Calculated properties

[HSE06] WOCl2 [C2/m, monoclinic], under 6 GPa pressure: calculated electronic band gap = 0.00 eV
[r2SCAN+SOC] C15 ZrCo2 [Fd-3m]: calculated electronic band gap = 0.00 eV
[optB88-vdW] V2OH2F2 [C2/c, monoclinic], +1.2% [010]/[001] shear strain: calculated electronic band gap = 0.74 eV
[PBEsol] CrCd3Te4 [P-43m, cubic], same cell size and shape as CrCu3Te4: calculated electronic band gap = 0.00 eV
[HSE06] Cu4Cl2IBr [I-4, tetragonal]: calculated electronic band gap = 2.34 eV
[mBEEF] LiIr2CuO6 [R3, rhombohedral], same cell size and shape as LiIr2AgO6: calculated electronic band gap = 0.00 eV
[HSE06] SrCaPb2Te4 [Imma, orthorhombic], Imma-type order, 46% pairs of dissimilar atoms: calculated electronic band gap = 2.44 eV
[PBEsol] antiperovskite FeCo3N, -1.2% axial strain in the [110] direction: calculated electronic band gap = 0.00 eV
[HSE12s] anti-ThCr2Si2-type Gd2BiO2, -2% (001) biaxial strain: calculated electronic band gap = 0.00 eV
[LDA] Sn2BiNbO6 [R3]: calculated electronic band gap = 1.81 eV
[r2SCAN+rVV10] α-As2Te3 [C2/m], +2% uniaxial strain along [001]: calculated electronic band gap = 0.55 eV; vs experiment: unstrained As2Te3 (monoclinic, C2/m): band gap 1.0 eV (0 K)
[PBEsol] La4SiSbTe2 [Imma, orthorhombic]: calculated electronic band gap = 0.00 eV
[HSE06] epsilon-Co [P4_132, cubic], -1.5% (110) biaxial strain: calculated electronic band gap = 0.00 eV; vs experiment: unstrained Co (P63/mmc): band gap 0 eV (a metal, no gap)
[HSE06] Y3GaO6 [Cmc21], -1% biaxial strain in the (001) plane: calculated electronic band gap = 5.61 eV; vs experiment: unstrained Y3GaO6 (Cmc21): band gap 5.49 eV (powder, UV-visible absorption)
[BLYP] Ta2W3TiC6 [P4mm, tetragonal]: calculated electronic band gap = 0.00 eV
[HISS+SOC] AgTeS2 [Pmn21], +1% biaxial strain in the (010) plane: calculated electronic band gap = 0.00 eV
[r2SCAN] NiBi2O6 [Pnnm, orthorhombic]: calculated electronic band gap = 0.00 eV
[HSE06] Cr3Si-type V3Pt, under 4.5 GPa pressure: calculated electronic band gap = 0.00 eV; vs experiment: V3Pt (Pm-3n) at ambient pressure: band gap 0 eV (a metal, no gap)
[HSE06] V2PdCu [P4/mmm, tetragonal]: calculated electronic band gap = 0.00 eV
[HSEsol] ZnGeAs2 [Aem2]: calculated electronic band gap = 0.30 eV; vs experiment: ZnGeAs2 (I-42d): band gap 1.15 eV
[LDA+U] Sr2FeWO6 [Fm-3m, cubic], FM: calculated electronic band gap = 0.00 eV
[vdW-DF3-opt2] Ni2AgCu4 [Imm2, orthorhombic]: calculated electronic band gap = 0.00 eV
[PBEsol] Fe7SnAl4 [P-3m1], on the lattice of Fe7GaAl4: calculated electronic band gap = 0.00 eV
[HSE06] Si3Ge5 [R3m, rhombohedral]: calculated electronic band gap = 1.05 eV